1. gamma-CuI [F-43m]: BLYP calculated Eg 0.93 eV; vs observed: band gap 3.12 eV (γ, zincblende, 0 K, direct)
2. rock-salt RbI [Fm-3m], on the r2SCAN+rVV10 structure: HSE06 with spin-orbit coupling calculated Eg 4.59 eV; vs observed: band gap 6.1 eV (rocksalt)
3. ThOS (thorium oxysulfide) [P4/nmm], r²SCAN-relaxed geometry: r2SCAN0 calculated Eg 3.03 eV; vs observed: band gap 2.22 eV (single crystal, single-crystal optical absorption)
4. Pb2(VO)3(SeO3)5 [Pnma], on the r2SCAN+U structure: PBE0 calculated Eg 4.67 eV; vs observed: Pb2(VO)3(SeO3)5 (orthorhombic): band gap 3.14 eV
5. RbSb [P212121]: LAK calculated Eg 0.78 eV; vs observed: band gap 0.88 eV
6. K2WO4 (potassium tungstate) [C2/m]: HSE06, corrected for spin-orbit coupling calculated Eg 6.14 eV
7. Na3WO4Cl [P4/nmm]: r2SCAN meta-GGA calculated Eg 5.27 eV
8. GaN (gallium nitride), r²SCAN-relaxed geometry: G₀W₀@r2SCAN calculated Eg 3.52 eV; vs observed: band gap 3.42 eV (wurtzite)